DFT results

[GGA-PBE] trigonal LaLuO₃ (11-20) [#156], t_film = 7.5 Å: ionization potential (IP) = 4.17 eV
[GGA-PBEsol] rutile HfO2 [P42/mnm], (001) surface, 6.4 Å film: ionization potential (IP) = 6.46 eV
[HSE] monoclinic PbS₂Sn (1 0 0) [#12], t_film = 20.6 Å: ionization potential (IP) = 4.47 eV
[GGA-PBE] rhombohedral ordered InSe₀.₅S₀.₅ [#160], 2D slab, layer count 1 (remark: doubtful): ionization potential (IP) = 6.30 eV
[PBE+D3] orthorhombic OSn [#31], 2D slab, 2 monolayers: ionization potential (IP) = 4.94 eV [observed: OSn (P4/nmm): ionisation energy = 4.65 eV (film, p-type, measured in air, photoelectron spectroscopy in air)]
[GGA-PBE] cubic SeZn (1 1 0), t_film = 4.0 Å: ionization potential (IP) = 5.67 eV [observed: ionisation energy = 6.82 eV ((110) face)]
[HSE06+D3(BJ)] zincblende CdO (1 1 0), t_film = 9.0 Å: ionization potential (IP) = 6.49 eV
[GGA-PBE] tetragonal Cs₂I₆Pd (1 0 0) [#139], t_film = 9.2 Å: ionization potential (IP) = 5.83 eV
[GGA-PBEsol] PbFCl-type BaFI (1 0 0), t_film = 11.5 Å: ionization potential (IP) = 5.15 eV
[GGA-PBE] trigonal Al₂GaInN₄ (11-20) [#156], t_film = 6.5 Å: ionization potential (IP) = 5.50 eV
[GGA-PBEsol] orthorhombic CdHg₃MgS₅ (1 0 0) [#44], t_film = 8.3 Å: ionization potential (IP) = 5.78 eV
[TPSS] Li5AlO4 [Pmmn], (010) surface, 9.6 Å film: ionization potential (IP) = 4.77 eV
[GGA-PBE] trigonal ordered Cd₀.₅Hg₀.₅Se (11-20) [#156], t_film = 8.8 Å: ionization potential (IP) = 5.64 eV
[GGA-PBEsol] trigonal BGaP₂ (11-20) [#156], t_film = 7.0 Å: ionization potential (IP) = 5.18 eV
[HSE] MoSTe, 2D slab (remark: doubtful): ionization potential (IP) = 4.84 eV
[r²SCAN] Al₅GaS₃Se₃, 2D slab (remark: doubtful): ionization potential (IP) = 6.09 eV
[HSE06@PBE] trigonal GaLiS₂ (10-10) [#164], t_film = 12.2 Å: ionization potential (IP) = 6.85 eV
[LDA] WSSe, neutral Se-on-S antisite in a sheet, under -1% of biaxial strain in its plane, 36-atom cell (remark: doubtful): ionization potential (IP) = 5.29 eV
[GGA-PBE] orthorhombic CSi₅ (1 0 0) [#44], t_film = 3.5 Å: ionization potential (IP) = 5.19 eV
[HSE] orthorhombic Pb₃SSe₂ (0 0 1) [#71], t_film = 19.2 Å: ionization potential (IP) = 4.83 eV
[LAK] O₂Ti-B (0 0 1), t_film = 12.5 Å: ionization potential (IP) = 7.28 eV [observed: O2Ti (P42/mnm): ionisation energy = 7.36 eV (single crystal, (001) face, photoelectron spectroscopy)]
[LDA] CuPt-ordered InSb₀.₅As₀.₅ (11-20), t_film = 6.7 Å: ionization potential (IP) = 4.94 eV
[HSE] ZnSnSb2 [I-42d], (110) surface, 9.0 Å film: ionization potential (IP) = 4.88 eV
[LDA] Ga₆S₃Se₂Te, 2D slab (remark: doubtful): ionization potential (IP) = 5.95 eV
[LDA] rocksalt FK (0 0 1), t_film = 10.6 Å: ionization potential (IP) = 6.41 eV [observed: FK (Fm-3m): ionisation energy = 10.44 eV (photoelectric threshold)]
[HSE06@PBE] GaSe, As substituting for Se in a sheet, 5.56% As: ionization potential (IP) = 5.88 eV
[HSEsol] beta-PbO [Pbcm], sheet, 3 layers: ionization potential (IP) = 5.39 eV
[HSE06@PBE] trigonal SSeSn [#156], 2D slab, layer count 1 (remark: doubtful): ionization potential (IP) = 6.44 eV
[HSE] rhombohedral MgO₃Pb (11-20) [#161], t_film = 5.4 Å: ionization potential (IP) = 7.79 eV
[HSE] Pb3S2Se [P-3m1], (11-20) surface, 8.4 Å film: ionization potential (IP) = 5.02 eV
[LDA] PtSe₂, 2D slab: ionization potential (IP) = 5.91 eV
[PBE+D3] Ga2AlP3 [I-4m2], (100) surface, 3.9 Å film: ionization potential (IP) = 5.74 eV